First-principles data

## YAl$_3$N$_4$ (space group C2/m, No. 12)
MACE-MPA-0 (machine-learned potential) results
volume: 10.6 Å³ per atom

## face-centered cubic Pt
LAK results
volume: 16.0 Å³ per atom
experiment: volume = 15.08 Å³/atom (diffraction)

## rock-salt TlCl
PBEsol results
volume: 31.5 Å³ per atom
experiment: TlCl (Pm-3m): volume = 29.68 Å³/atom (diffraction)

## SrPbTi$_2$O$_6$ (space group I-42m, No. 121)
SevenNet-0 (machine-learned potential) results
volume: 12.4 Å³ per atom

## Ti$_2$Ga (space group P6$_3$/mmc, No. 194)
PET-OMat-S (machine-learned potential) results
volume: 16.2 Å³ per atom
experiment: volume = 16.15 Å³/atom (diffraction)

## ZrTiO$_4$ (space group P2/c, No. 13)
rigid-ion Morse (force field) results
volume: 12.8 Å³ per atom

## B2 CoFe (space group Pm-3m)
PBE results
volume: 11.5 Å³ per atom
experiment: volume = 11.66 Å³/atom (diffraction)

## TaN (space group P-62m)
r²SCAN+SOC results
volume: 11.3 Å³ per atom
experiment: volume = 11.34 Å³/atom (diffraction)